Calculated properties

trigonal BaMoAsO6 (P312, No. 149) by r²SCAN+SOC -> highest spin magnetic moment among all atomic sites 0.797 Bohr magnetons, maximum absolute local orbital moment 0.003 Bohr magnetons
tetragonal Cs2MoCl5 (P4/mmm, No. 123) by GGA-PBEsol (remark: not the ground state; doubtful: two programs disagree under PBEsol) -> highest spin magnetic moment among all atomic sites 2.108 Bohr magnetons
triclinic MoN2F4 (P-1, No. 2), at 1 GPa by HSE -> highest spin magnetic moment among all atomic sites 1.216 Bohr magnetons
triclinic Cu3Nb2O8 (P-1, No. 2) by HSE12s (remark: not the ground state) -> highest spin magnetic moment among all atomic sites 0.829 Bohr magnetons; vs experiment: ordered moment = 0.69 μB (triclinic, polar helicoidal magnetic phase, powder, for Cu, 1.6 K)
monoclinic Ag2MnSiS3Se (Cm, No. 8) by LDA -> highest spin magnetic moment among all atomic sites 4.010 Bohr magnetons
monoclinic CoFBr (P2_1/m, No. 11) by r²SCAN+rVV10 -> highest spin magnetic moment among all atomic sites 2.610 Bohr magnetons
monoclinic RbFeSe2 (C2/c, No. 15) by r²SCAN0 -> highest spin magnetic moment among all atomic sites 3.812 Bohr magnetons; vs experiment: ordered moment = 2.66 μB (powder, for Fe, neutron diffraction)
orthorhombic CuCrO2 (cuprous chromite) (Cmcm, No. 63), +3% uniaxial strain along [100] by vdW-DF-cx+U -> highest spin magnetic moment among all atomic sites 2.970 Bohr magnetons; vs experiment: unstrained CuCrO2 (R-3m): ordered moment = 2.8 μB (single crystal, for Cr, 5 K, neutron diffraction)
trigonal CrTi2SiC4 (P3m1, No. 156) by HSE -> highest spin magnetic moment among all atomic sites 2.083 Bohr magnetons
rhombohedral EuOH (R-3m, No. 166), -3% biaxial strain in the (0001) plane by PBEsol+SOC -> highest spin magnetic moment among all atomic sites 6.011 Bohr magnetons, maximum absolute local orbital moment 0.833 Bohr magnetons
rhombohedral CrSiTe3 (chromium silicon telluride) (R-3, No. 148) by optPBE-vdW -> highest spin magnetic moment among all atomic sites 3.040 Bohr magnetons; vs experiment: ordered moment = 2.86 μB (layered rhombohedral, single crystal, for Cr, 2 K, dc magnetization)
triclinic La5YMo2O12 (P1, No. 1) by GGA-PBEsol (remark: not the ground state; doubtful: two programs disagree under PBEsol) -> highest spin magnetic moment among all atomic sites 1.844 Bohr magnetons
rhombohedral FePb3SeTe3 (R3m, No. 160) by HSE (remark: not the ground state) -> highest spin magnetic moment among all atomic sites 3.503 Bohr magnetons
rhombohedral La2MnFeO6 (R-3, No. 148) by HSE -> highest spin magnetic moment among all atomic sites 3.507 Bohr magnetons
stannite CuMn2InSe4, -1.5% biaxial strain in the (001) plane by AM05 -> highest spin magnetic moment among all atomic sites 4.120 Bohr magnetons
monoclinic Na2CoSnO4 (P2/m, No. 10) by HISS -> highest spin magnetic moment among all atomic sites 2.717 Bohr magnetons
CaMnCr4Se8 (F-43m) by WC -> highest spin magnetic moment among all atomic sites 4.178 Bohr magnetons
orthorhombic LiFeBr4 (Cmmm, No. 65) by HSE (remark: doubtful: two programs disagree under PBEsol) -> highest spin magnetic moment among all atomic sites 4.115 Bohr magnetons
VSeBr (P21/m) by HISS -> highest spin magnetic moment among all atomic sites 2.116 Bohr magnetons
cubic Cs2KCuF6 (Fm-3m, No. 225), -0.8% biaxial strain in the (111) plane by GGA-PBEsol -> highest spin magnetic moment among all atomic sites 1.121 Bohr magnetons, E_strain 0.419 meV/atom, mean biaxial stress (tension positive) -0.473 GPa
Sr2MnCdO2Se2 (Cm) by WC -> highest spin magnetic moment among all atomic sites 4.211 Bohr magnetons
tetragonal Mn3Si (trimanganese silicide) (P4/mmm, No. 123) by r²SCAN+SOC (remark: doubtful: the cells may be in different spin or electronic states, so their differences needn't come from the stated change) -> highest spin magnetic moment among all atomic sites 2.445 Bohr magnetons; vs experiment: Mn3Si (Fm-3m): ordered moment = 1.72 μB (single crystal, for Mn, single-crystal neutron diffraction)
cubic NaMoTl2F6 (Fm-3m, No. 225) by r²SCAN -> highest spin magnetic moment among all atomic sites 1.966 Bohr magnetons
wolframite nickel tungstate, -3% biaxial strain in the (100) plane by BLYP+U (remark: not the ground state) -> highest spin magnetic moment among all atomic sites 1.769 Bohr magnetons; vs experiment: NiWO4 (P2/c): ordered moment = 2.25 μB (for Ni, by neutron diffraction, on a single crystal)
monoclinic NaCrTiS4 (Cm, No. 8), at 5 GPa by TPSSh -> highest spin magnetic moment among all atomic sites 2.874 Bohr magnetons
triclinic CuMn2As2O8 (P-1, No. 2) by r²SCAN -> highest spin magnetic moment among all atomic sites 4.303 Bohr magnetons
cubic MoO2 (molybdenum dioxide) (Fm-3m, No. 225) by LDA -> highest spin magnetic moment among all atomic sites 1.460 Bohr magnetons
triclinic NiO2F2 (P-1, No. 2), on the lattice of PdO2F2 by TASK -> highest spin magnetic moment among all atomic sites 1.428 Bohr magnetons
ErPtBi (F-43m), -1% biaxial strain in the (001) plane by r²SCAN -> highest spin magnetic moment among all atomic sites 2.844 Bohr magnetons, E_strain 2.510 meV/atom, mean biaxial stress (tension positive) -1.621 GPa
1T-MnO2 (P-3m1) by r²SCAN+rVV10 -> highest spin magnetic moment among all atomic sites 2.713 Bohr magnetons; vs experiment: MnO2 (P42/mnm): ordered moment = 2.34 μB (for Mn)
trigonal Mg3Mn3Se4Te2 (P3m1, No. 156), +2% biaxial strain in the (0001) plane by v2-sregTM (remark: not the ground state) -> highest spin magnetic moment among all atomic sites 4.423 Bohr magnetons
rhombohedral FrRuCl6 (R-3, No. 148) by MS-PBEl (remark: not the ground state) -> highest spin magnetic moment among all atomic sites 1.993 Bohr magnetons